Calculated properties

crystal	space group	case	expt.	functional	remark	result
cubic titanium rhodium phosphide (TiRhP)	F4̄3m	-	-	PET-OMat-S (machine-learned potential)	-	longitudinal speed of sound in a polycrystal 6.145 km/s; transverse speed of sound in a polycrystal 2.893 km/s; elastic Debye temperature 385.6 K
tetragonal barium tungsten selenide (BaWSe₄)	I4₁/amd	+1% biaxial strain in the (001) plane	-	DFT (r2SCAN)	-	energy relative to the unstrained cell 0.854 meV/atom; mean in-plane stress, positive in tension 0.358 GPa
chalcopyrite copper gallium diselenide	-	-	formation enthalpy = -316.6 kJ/mol	r²SCAN+D3(BJ)-ATM	-	formation energy -0.57 eV per atom
2H-tungsten disulfide	-	+0.75% uniaxial strain along [11-20]	unstrained WS2 (P63/mmc): thermal conductivity = 53 W/(m K) (bilayer), thermal conductivity = 124 W/(m K) (in the basal plane, 295 K), thermal conductivity = 2.9 W/(m K) (along c, 295 K, frequency-domain thermoreflectance)	PET-OMat-S+D3(BJ) (machine-learned potential)	-	mean lattice thermal conductivity at 300 K 126.0 W/(m K); lattice thermal conductivity across the c axis at 300 K 187.8 W/(m K); lattice thermal conductivity along the c axis at 300 K 2.611 W/(m K); mean lattice thermal conductivity at 300 K with a single isotope of each element 174.3 W/(m K)
MgZn3Se3Te	Amm2	-	-	DFT (r2SCAN)	-	longest distance from Mg to its first shell of neighbours 2.599 Å
trigonal lutetium hafnium nitride (Lu₂HfN₃)	P3̄m1	on the lattice of Y2HfN3	-	LDA+SOC	-	density of states within about 0.2 eV of the Fermi level 0.182 states/eV per atom
tetragonal CdP₂ (cadmium diphosphide)	I4₁22	-	-	RPA@r²SCAN	-	formation energy -0.14 eV per atom
rhombohedral zirconium tantalum carbide (ZrTaC₂)	R3̄m	-	-	DFT-PBEsol	-	resistivity from phonons at 300 K (in the basal plane) 16.11 μΩ cm; resistivity from phonons at 300 K (along c) 14.20 μΩ cm; electron-phonon coupling constant λ 0.515; electrons' mean free path at 300 K 7.005 nm
cubic ZnPd₂Cu intermetallic	Fm3̄m	-	-	CHGNet 0.3.0 (machine-learned potential)	without LO-TO splitting	highest zone-center phonon frequency 145 cm⁻¹
monoclinic ordered Cs₀.₅Rb₀.₅H₂N	Pm	-	-	MACE-MPA-0+D3(BJ) (machine-learned potential)	-	formation energy -0.50 eV per atom
tetragonal Zr₄Al intermetallic	I4/m	-	-	hybrid DFT (HSE06)	-	bulk modulus 94 GPa
rhombohedral cadmium zinc selenide (Cd₃Zn₄Se₇)	R3m	-	-	DFT (LDA)	-	hole mass (harmonic mean over directions) 0.207 m_e
In5N4Sb	I-4	-	-	DFT (r2SCAN)	-	lowest optical phonon at the zone centre (negative if imaginary) 74.50 cm⁻¹
trigonal barium disilicide	-	-1.5% biaxial strain in the (10-10) plane	unstrained BaSi2 (P-3m1): volume = 25.20 Å³/atom (diffraction)	r²SCAN+rVV10+SOC	-	volume 24.7 Å³ per atom
In4P3Sb	Amm2	-	-	DFT (r2SCAN)	-	formation energy -0.29 eV per atom
pyrite-type germanium dioxide	-	-	GeO2 (P42/mnm): volume = 9.21 Å³/atom (diffraction)	DFT-PBEsol	-	volume 8.7 Å³ per atom
cubic HfTaNbAu intermetallic	F4̄3m	-	-	DFT (r2SCAN)	-	density 14.72 g/cm³; mean distance to the nearest neighbour 2.876 Å; lattice constant a 6.642 Å; mean distance from the Au site to its 8 nearest neighbours 2.876 Å
tetragonal MoRh₆Ga intermetallic	P4/mmm	-	-	DFT-PBEsol	without LO-TO splitting	highest zone-center phonon frequency 252 cm⁻¹
orthorhombic Al₃AsSb₂	Imm2	at 4.5 GPa	-	hybrid DFT (HSE06)	-	calculated band gap 1.55 eV
tetragonal MoRuAg intermetallic	I4mm	-	-	DFT (r2SCAN)	-	density of states within about 0.2 eV of the Fermi level 0.742 states/eV per atom; mean Fermi velocity 4.176 10⁵ m/s
rhombohedral ordered SnS₀.₂₅Te₀.₇₅	R3̄m	-	-	PET-OMAD-S (machine-learned potential)	without LO-TO splitting	highest zone-center phonon frequency 180 cm⁻¹
monoclinic As₂BiGe₂Mg₂P	C2	-	-	DFT (r2SCAN)	-	hole mass (harmonic mean over directions) 0.164 m_e; energy of mixing from Mg2Ge2PAs3 and Mg2Ge2PBi3 in the C2 structure 14.83 meV/atom
SrLa2S2F4	I4/mmm	-1% biaxial strain in the (001) plane	-	PET-MAD-S 1.6 (machine-learned potential)	-	volume 17.9 Å³ per atom
Nb2Te	P4/nmm	-	-	rVV10	-	density of states within about 0.4 eV of the Fermi level 0.716 states/eV per atom
rhombohedral Pd₅Sn intermetallic	R32	-	-	DFT-PBEsol	-	density of states within about 0.2 eV of the Fermi level 0.639 states/eV per atom; shear modulus (Hill average) 51.84 GPa; Young's modulus (Hill average) 142.4 GPa; elastic constant C11 271.3 GPa; elastic constant C12 167.1 GPa; elastic constant C13 131.4 GPa
tetragonal ZrPd₂Au intermetallic	I4/mmm	-	-	PET-OMat-S (machine-learned potential)	-	bulk modulus 161 GPa
tetragonal NbRh intermetallic	P4/mmm	-0.8% biaxial strain in the (100) plane	-	DFT-PBEsol	-	lowest optical phonon at the zone centre (negative if imaginary) 160.8 cm⁻¹
cubic zirconium ruthenium silicide (ZrRu₂Si)	Fm3̄m	-	-	hybrid DFT (HSE06)	-	calculated band gap 0.94 eV
triclinic scandium bismuth sulfide (ScBiS₂)	P1	-	-	DFT (r2SCAN)	doubtful	mean electronic relative permittivity 9.859; long-wavelength refractive index (mean over directions) 3.140
Sr2IrH5	I4mm	-	-	DFT-PBEsol	-	mean electron effective mass 0.59 electron masses
tetragonal CaGe₂PtSi	I4mm	+2.4% biaxial strain in the (110) plane, other dimensions held	-	PET-OMat-S (machine-learned potential)	-	lowest optical phonon at the zone centre (negative if imaginary) 85.16 cm⁻¹
monoclinic lanthanum niobium selenide (LaNbSe₄)	C2/c	-	-	MACE-MPA-0 (machine-learned potential)	without LO-TO splitting	highest zone-center phonon frequency 223 cm⁻¹